Computed values

crystal & space group & system & method & remark & result & measured \\
\hline
AlV3O9 & C2/c, no. 15 & - & DFT-r2SCAN & - & rigidity modulus 35 GPa; Young's modulus of elasticity 85 GPa & - \\
KLiTe & P4/nmm, no. 129 & - & DFT-r2SCAN & - & rigidity modulus 13 GPa; Young's modulus of elasticity 32 GPa & - \\
(11-23) Ag2F3 surface & R-3c, no. 167 & - & DFT-r2SCAN & perhaps lowered by a distortion & surface energy per unit area 0.16 J/m² & - \\
MgSc2O4 & Fd-3m & - & DFT-r2SCAN & - & V/N 11.9 Å³ per atom & - \\
FeMoO4 & P-1 & - & DFT-r2SCAN & - & total magnetic moment per atom 0.67 μB per atom & - \\
TmTe5 & Cmcm, no. 63 & - & DFT-HSE06 & 4f levels left out & calculated bandgap 0.00 eV & - \\
MnB4 (manganese tetraboride) & Pnnm, no. 58 & - & DFT-r2SCAN & - & rigidity modulus 263 GPa; Young's modulus of elasticity 602 GPa & - \\
rutile tin(IV) oxide & P42/mnm, no. 136 & - & DFT-HSE06 & - & calculated minimum vertical gap between the valence and conduction bands 2.84 eV & band gap = 3.6 eV (300 K, optical) \\
ZnPdTeO6 & P42nm, no. 102 & - & r2SCAN+rVV10 & - & crystallographic density D_x 6.75 g/cm³; cohesive energy of the solid 3.92 eV per atom & - \\
Li2Mg3Si2 & R-3m & (0001) surface & DFT-r2SCAN & - & surface energy per unit area 0.79 J/m² & - \\
ThRhAl & P-62m & - & DFT-r2SCAN & - & V/N 20.5 Å³ per atom & - \\
SrAl2Ge2O8 & P-3, no. 147 & - & DFT-HSE06 & - & calculated minimum vertical gap between the valence and conduction bands 5.86 eV; calculated band gap with SOC 5.73 eV & - \\
orthorhombic perovskite scandium chromite & - & - & DFT-HSE06 & - & formation energy -3.02 eV per atom & - \\
LiYRuH6 & F-43m, no. 216 & - & DFT-r2SCAN & - & rigidity modulus 49 GPa; Young's modulus of elasticity 119 GPa & - \\
(210) Ti8AlC4 surface & I4/m, no. 87 & - & DFT-r2SCAN & - & surface energy per unit area 2.36 J/m² & - \\
(100) Sc3AsTe3 surface & I4132, no. 214 & - & r2SCAN+rVV10 & - & ionization potential (IP) 4.92 eV & - \\
β-molybdenum digermanide & - & - & the RPA on the volume (on r2SCAN's orbitals) & - & RPA atomic volume 14.92 Å³ per atom & MoGe2 (Pnma): volume = 15.65 Å³/atom (diffraction) \\
Ba4Mg(CN2)4F2 & I-4, no. 82 & - & DFT-r2SCAN & - & incompressibility 54 GPa & - \\
ThNi2Al & P63/mmc, no. 194 & - & DFT-r2SCAN & - & crystallographic density D_x 8.95 g/cm³; energy above the convex hull of competing phases -7 meV per atom; cohesive energy of the solid 5.28 eV per atom; DOS at the Fermi level 0.68 per eV per atom & - \\
γ-tellurium(IV) oxide & - & - & diffusion Monte Carlo on cohesion (with LDA's fixed nodes) & - & diffusion Monte Carlo cohesive energy 3.49 eV per atom & TeO2 (P41212): cohesive energy = 3.57 eV per atom (heats of formation) \\
NaSrTeF & P4/nmm, no. 129 & - & DFT-HSE06 & - & calculated bandgap 3.24 eV & - \\
LiAl5S8 & P-42m, no. 111 & - & AFQMC on cohesion (with the RPA's size correction) & - & AFQMC cohesive energy 4.47 eV per atom; correlation fraction of the cohesive energy (E_coh^corr/E_coh) 32.2 % & - \\
corundum-type Ti2O3 & R-3c & - & PBEsol+DMFT at 600 K with a fixed double counting, paramagnetic & - & energy gap from paramagnetic DMFT 0.0 eV; ratio of the DMFT effective mass to the band mass 1.40; DMFT-calculated electronic heat capacity coefficient per f.u. 6.7 mJ/(mol K²); DMFT local moment μ_loc (instantaneous) 1.348 μB; DMFT local moment m_loc on long timescales 0.16 μB & band gap = 0.2 eV (corundum, 298 K) \\
Mn5Ga2Al & I4/mmm & (100) surface & DFT-r2SCAN & - & surface energy per unit area 1.48 J/m² & - \\